Simulation summary

UAl2 [Fd-3m] | PBEsol | Hubbard-I promotion energy of an f electron into empty conduction states 2.6 eV
GaSb, doped with 10^19.33 cm⁻³ Zn, grown at 700 °C with anion share 1 | VASP (PBEsol with hybrid band edges) | log10 of the hole concentration in cm⁻³ 19.33 | log₁₀ of the concentration of compensating charges in cm⁻³ 16.58 | dopant supersaturation -0.615 eV
LiSrBr2Cl [Pnma] | an estimate of Eu²⁺'s light (r²SCAN+U ΔSCF and a learned potential's force constants) | estimated Stokes shift of divalent europium luminescence 0.12 eV | estimated FWHM of the Eu²⁺ emission band at 300 K 134 meV
La3CuO5 [R3m, rhombohedral] | r²SCAN | volume per atom 17.4 Å3/atom
NaLiO2 [P63/mmc, hexagonal] | r²SCAN | volume per atom 10.0 Å3/atom
LiCaN [Pnma, orthorhombic] | r²SCAN | formation energy -0.78 eV/atom [measured: formation enthalpy = -217 kJ/mol (powder, high-temperature oxide melt drop solution calorimetry)]
TlIF6 (11-20) surface [R-3, rhombohedral], atoms: as cut, against: CdTe | r²SCAN+rVV10 | VBM depth below vacuum (semi-local functional) 7.89 eV | EA (semi-local DFT) 4.09 eV
TON-framework SiGeO4 containing 1 –CF2– bridges | Our DFT code (PBE-D3) | refr. index 1.540 | static dielectric constant εs 4.28 | D_calc 2.66 g/cm3